[GGA-PBE] rutile GeO2 (P42/mnm), at 12 GPa: calculated band gap = 2.0 eV [measured: GeO2 (rutile, P42/mnm) at ambient pressure: band gap 4.6 eV (single crystal, spectroscopic ellipsometry)]
[rSCAN] ScBN2 (P4/mmm): calculated band gap = 0.0 eV
[HSE06] ordered Ge0.125Si0.875 (Pmm2), strained +4.5% in shear between [100] and [010]: calculated band gap = 0.8 eV
[GGA-PBEsol] TiOF (R-3m): calculated band gap = 0.0 eV
[vdW-DF-cx] NaLaHf2O6 (Fm-3m), pressure: 12 GPa: calculated band gap = 2.9 eV
[HSE06@PBE] ordered BiIn0.5Ga0.5O3 (P-6m2): calculated band gap = 2.3 eV
[GW (G₀W₀@PBE)] ScGaAlN3 (P3m1): calculated band gap = 2.5 eV
[r²SCAN] Ti2CSn (P63/mmc), same cell size and shape as Hf2CSn: calculated band gap = 0.0 eV
[GGA-PBE] La2NiIn5Ga5 (I-4m2), under biaxial strain of +1.6% in the (001) plane: calculated band gap = 0.0 eV
[LDA] SnSeTe (P63mc), pressure: 0.5 GPa: calculated band gap = 0.0 eV
[GGA-PBE] K4BePAs (R3m): calculated band gap = 1.0 eV
[r2SCAN+rVV10] Sr3ZrTi2O9 (P4/mmm): calculated band gap = 2.2 eV
[HSE06@PBE] PbBi2SnO6 (R3), under biaxial strain of +2% in the (10-10) plane: calculated band gap = 3.1 eV
[GGA-PBEsol] CaPd2Ge2 (I4/mmm), pressure: 8 GPa: calculated band gap = 0.0 eV [measured: CaPd2Ge2 (I4/mmm) at ambient pressure: band gap 0 eV (a metal, no gap)]
[GGA-PBE] Zr2Ti2VN5 (R-3m), under biaxial strain of +1.6% in the (0001) plane: calculated band gap = 0.0 eV
[PBE+SOC] theta-TaN (P-6m2): calculated band gap = 0.0 eV [measured: TaN (ε, hexagonal B35): band gap 0 eV (a metal, no gap)]